First-principles data

K2SbAsSe4 (C2)
functional: r2SCAN+rVV10
average volume per atom: 32 A^3/atom

rock-salt ScN (Fm-3m)
functional: HSE06
calculated lowest direct bandgap: 2.00 eV
mass per unit volume: 4.33 g cm⁻³
observed: smallest direct gap 2.1 eV (rock-salt), density 4.298 g/cm³ (X-ray)

CuBr-IV (P4/nmm)
functional: r2SCAN+rVV10, averaged at 300 K
direction-averaged hole mass: 1.51 mₑ
observed: CuBr (F-43m): hole mass 1.4 m_e

NaBa3N (P63/mmc)
functional: r²SCAN
electrical resistivity at 300 K: 38 μΩ cm
observed: resistivity 240 μΩ cm (293 K, ideal resistivity)